body-centered tetragonal In, external pressure of 0.5 GPa | DFT (PBEsol) | mass density: 7.531 g/cm³ | ΔV/V0: -1.091 %; vs measured: In (face-centred tetragonal, I4/mmm) at ambient pressure: density = 7.3 g/cm³ (293 K)
Al2CaGe2 [P-3m1, #164] | revPBE+D3(BJ) | D(E) averaged from about 0.2 eV below to about 0.2 eV above EF: 0.115 states/eV per atom
B1 CaSe | DFT (PBEsol) | electron effective mass m*: 0.37 m_0
rock-salt BaO [Fm-3m] | DFT-LDA (remark: without LO-TO splitting) | highest phonon wavenumber at q = 0 (without LO–TO splitting): 107 cm^-1; vs measured: highest zone-centre phonon = 146 cm⁻¹ (infrared TO mode)
SbPS4 [I-4, #82] | DFT (PBEsol) (remark: without LO-TO splitting) | highest phonon wavenumber at q = 0 (without LO–TO splitting): 520 cm^-1
NbTaC2 [P4/mmm, #123] | DFT (PBEsol) | lowest optical phonon frequency at Γ (imaginary shown as negative): 181.3 cm^-1
TiWC [I-4m2, #119] | PET-OMAD-S (machine-learned potential) | atomic volume: 13 Å3/atom
TiTaRuAl [P4mm] | DFT (PBE) | D(E) averaged from about 0.2 eV below to about 0.2 eV above EF: 1.135 states/eV per atom | mean carrier speed at the Fermi energy: 2.434 10⁵ m/s
SnInAg2 [P4/mmm, #123] | SevenNet-0 (machine-learned potential) (remark: doubtful: it relaxed to a cell whose proportions differ from the given one's by over 8%) | lowest optical phonon frequency at Γ (imaginary shown as negative): -31.37 cm^-1
BaSi [Cmcm, #63] | DFT-LDA | atomic volume: 29 Å3/atom; vs measured: volume = 30.97 Å³/atom (diffraction)
CaCuO2 [P4/mmm] | DFT-LDA | lowest optical phonon frequency at Γ (imaginary shown as negative): 120.7 cm^-1
TaW2 [I4/mmm, #139] | r2SCAN meta-GGA | lowest optical phonon frequency at Γ (imaginary shown as negative): 162.4 cm^-1 | phonon contribution to the basal-plane electrical resistivity at room temperature: 4.033 μΩ·cm | ρc (phonon-limited, 300 K): 5.013 μΩ·cm | EPC constant λ: 0.171 | electron mean free path (EMFP) at room temperature: 25.30 nm
CdK4As2 [R-3m, #166] | DFT (PBEsol) | atomic volume: 37 Å3/atom; vs measured: volume = 38.42 Å³/atom (diffraction)
MgCN2 [R-3m, #166], under biaxial strain of +1.2% in the (0001) plane | r2SCAN meta-GGA | electron effective mass m*: 0.94 m_0
MoSiC2 [P6_3mc, #186] | DFT (PBEsol) | D(E) averaged from about 0.2 eV below to about 0.2 eV above EF: 0.351 states/eV per atom | G_Hill: 101.6 GPa | E_Hill: 264.8 GPa | elastic stiffness constant C11: 375.3 GPa | elastic stiffness constant C12: 158.2 GPa | elastic stiffness constant C13: 124.3 GPa
c-BAs, uniaxial ε_[111] = +3.6%, ε⊥ = 0 | GW (G0W0@PBE) | computed electronic band gap: 1.7 eV; vs measured: unstrained BAs (zincblende, F-43m): band gap = 1.82 eV
V2TaB6 [R-3m, #166] | PET-OMAD-S (machine-learned potential) | G_Hill: 214.3 GPa | E_Hill: 505.3 GPa | maximum phonon frequency at Γ (simulation cell): 941.5 cm^-1 | TaB2–VB2 mixing energy (P6/mmm endmembers as reference): 21.16 meV per atom | Poisson's ratio (Hill): 0.179 | polycrystalline longitudinal sound velocity: 8.367 km/s
GaIn2N3 [P-3m1, #164], in the unit cell of Sc2GaN3 | GW (G0W0@PBE) | computed electronic band gap: 1.7 eV
Cs3RbF4 [Pm-3m] | DFT (PBEsol) | bulk modulus: 26 GPa
T2-MgAl2C2 [P-3m1] | WC | computed electronic band gap: 1.7 eV
CdPb2S3 [P-3m1, #164] | DFT (PBEsol) | orientationally averaged effective hole mass (harmonic average): 0.435 m_0 | G_Hill: 26.50 GPa | E_Hill: 70.30 GPa | elastic stiffness constant C11: 98.96 GPa | elastic stiffness constant C12: 51.32 GPa
chalcopyrite InCuTe2, external pressure of 1.5 GPa | PET-OMAD-S (machine-learned potential) | G_Hill: 17.80 GPa | E_Hill: 48.30 GPa | elastic stiffness constant C11: 69.55 GPa | elastic stiffness constant C12: 49.24 GPa | elastic stiffness constant C13: 49.22 GPa | elastic stiffness constant C33: 70.14 GPa; vs measured: InCuTe2 (chalcopyrite, I-42d) at ambient pressure: Young's modulus = 64 GPa (ultrasound)
HfTiCN [P4/mmm, #123] | DFT (PBEsol) | lattice parameter along the a axis: 3.113 Å | c-axis lattice parameter: 4.445 Å | mass density: 9.730 g/cm³ | nearest-neighbor distance averaged over all atoms: 2.201 Å
Al3GaN4 [P-4m2, #115], +3% axial strain in the [001] direction | DFT (PBEsol) | lattice parameter along the a axis: 3.088 Å | c-axis lattice parameter: 9.059 Å | mass density: 3.973 g/cm³ | nearest-neighbor distance averaged over all atoms: 1.907 Å | min. Al–1NN distance: 1.898 Å | first-shell Al bond distance (max.): 1.906 Å